Computed values

Compound  Space group  System  Method  Result  observed
Y3Sb2Se  P-3m1  -  HSE06 hybrid DFT  theoretical E_gap 0.0 eV  -
Ca2PdH4  I4/mmm  -  DFT (PBEsol)  elastic Debye temperature θD 420.5 K  -
monoclinic CdHgS3SeZn2  Pm  -2.4% biaxial strain parallel to (001)  evGW0@r2SCAN  theoretical smallest direct gap 1.625 eV  -
Zn5S2Se3  Imm2  -  AM05  theoretical smallest direct gap 1.516 eV  ZnS0.4Se0.6 (alloy, F-43m): band gap = 2.83 eV (film, optical transmittance)
rutile VO2  P42/mnm  +0.75% biaxial strain in the (110) plane  v2-sregTM  D(E) averaged from about 0.2 eV below to about 0.2 eV above EF 0.489 states/eV per atom; spin polarisation in the vicinity of the Fermi level 99.96 %; largest on-site spin moment 1.077 μ_B  -
Mg3O2Se  Cc  -  DFT (PBEsol)  electron effective mass m* 0.22 m_0  -
orthorhombic GaNi4Sc  Cmmm  -  SevenNet-0 (machine-learned potential)  volume per atom 13 Å^3/atom  -
monoclinic Sc2Se3  C2/c  lattice parameters set to Sc2S3 values  HSE06 hybrid DFT  theoretical smallest direct gap 1.218 eV  unstrained Sc2Se3 (Fddd): band gap = 2.13 eV